Computed values

Compound, Space group, Case, expt., Theory, Remark, Result
orthorhombic Cu6MoZr, Pmm2, -, -, MACE-MPA-0 (machine-learned potential), -, mean atomic volume 13.7 Å^3/atom
trigonal ZnMgO2, P3m1, "-2.25% (0001) biaxial strain, out-of-plane dimension fixed", -, PBEsol+D3(BJ), -, strain energy 13.01 meV/atom; mean in-plane stress (negative in compression) -8.057 GPa
ZrSi3O8, P3, +0.8% uniaxial strain along [0001], -, GLLB-SC, -, calculated band-gap energy 8.85 eV
rhombohedral BiNaO2, R-3m, -, BiNaO2 (C2/c): volume 15.60 Å³/atom (diffraction), DFT (PBE), -, mean atomic volume 15.6 Å^3/atom
trigonal InAuBaAs2, P3m1, -, -, DFT (PBEsol), -, E_f -0.56 eV atom⁻¹
magnesite (MgCO3), R-3c, -, "static permittivity 8.1 (291 K, at 200 kHz)", r2SCAN+D3(BJ)-ATM, -, static relative permittivity 6.4
löllingite-type RuAs2, -, "ε = +1.5% along [010], all other strain components zero", -, PBE+SOC, doubtful, hole effective mass m_h* harmonically averaged over directions 0.290 m0
trigonal Mn2CaAs2, P-3m1, "+2% (0001) biaxial strain, out-of-plane dimension fixed", -, SevenNet-0 (machine-learned potential), -, strain energy 3.767 meV/atom; mean in-plane stress (negative in compression) 1.491 GPa